Simulation summary

Crystal  Symmetry  System  Method  Remark  Result  experiment
Re3S4Cl  P-1  +3% biaxial strain in the (001) plane  PBE+D3(BJ)  -  unit-cell parameter a 6.534 Å; b 6.588 Å; cell parameter along the c axis 8.458 Å; ρ_calc 7.199 g/cm³; mean nearest-neighbor separation 2.388 Å; minimum distance from Re to its nearest neighbors 2.325 Å  -
ordered InAs₀.₂₅Sb₀.₇₅  Cm  under an applied pressure of 0.5 GPa  r²SCAN  -  calculated Eg 0.00 eV  -
Y₃In₂Al₂GaN₈  Cm  [100] axis strained uniaxially by +2.4%  PBEsol  -  unit-cell parameter a 21.59 Å; b 3.188 Å; cell parameter along the c axis 5.681 Å; ρ_calc 6.269 g/cm³; mean nearest-neighbor separation 2.167 Å; minimum distance from Al to its nearest neighbors 2.049 Å  -
HfH₂  I4/mmm  in the unit cell of TiH₂  WC  -  electronic density of states near the Fermi level (within about 0.2 eV) 0.200 states/eV per atom  -
BaO  P4/nmm  -  PET-MAD-S 1.6+D3(BJ) (machine-learned potential)  without LO-TO splitting  highest optical phonon frequency at Γ 304 cm⁻¹  BaO (Fm-3m): highest zone-centre phonon 146 cm⁻¹ (infrared TO mode)
ordered GeS₀.₂₅Se₁.₇₅  C2  +1.5% isotropic strain within the (010) plane  PBE  -  cell volume per atom 29.8 Å3/atom  -
ZrRuP  Pnma  -  PBE  -  calculated Eg 0.00 eV  band gap 0 eV (a metal, no gap)
ordered MnSe₀.₅Te₀.₅  R3m  in the unit cell of Zn₂SeTe  PBE  -  electronic density of states near the Fermi level (within about 0.2 eV) 0.609 states/eV per atom; average Fermi velocity 2.119 10⁵ m/s; spin polarization around the Fermi energy -44.70 %; maximum atom-resolved spin moment 4.269 μB  -
ordered SrHf₀.₅Ti₀.₅O₃  Fm3̄m  +1.6% isotropic strain within the (001) plane  PET-MAD-S 1.6 (machine-learned potential)  -  ΔE vs. the undeformed cell 7.501 meV atom⁻¹; average in-plane normal stress (+ tensile, − compressive) 5.648 GPa  -
FeOCl-type TiNBr  -  [001] axis strained uniaxially by -3%  PBE+D3(BJ)  -  wavenumber of the lowest-lying optical phonon at the Brillouin zone centre (negative if imaginary) 75.73 cm⁻¹  -
WMoTe4  P-6m2  -1.6% uniaxial strain along [1-100]  rVV10  without LO-TO splitting  highest optical phonon frequency at Γ 272 cm⁻¹  -
Fe₃Rh₃AsP₂  Pm  +2.25% axial strain along [010] at fixed cross-section  PBE  doubtful  ΔE vs. the undeformed cell 4.178 meV atom⁻¹  -
1T-PtSe₂  -  -  PBE+D3(BJ)  -  formation enthalpy -0.38 eV atom⁻¹  -
Fe₂Ru₃Ni₃  Pmmm  [010] axis strained uniaxially by +1.2%  PBEsol  -  magnetic moment per atom 0.77 μ_B/atom  -
ordered VSSe₀.₅Te₀.₅  -  2D sheet  PBEsol  -  magnetic moment per atom 0.25 μ_B/atom  -
TaNbN  Cm  [100] axis strained uniaxially by +1.6%  PBE  -  cell volume per atom 13.6 Å3/atom  -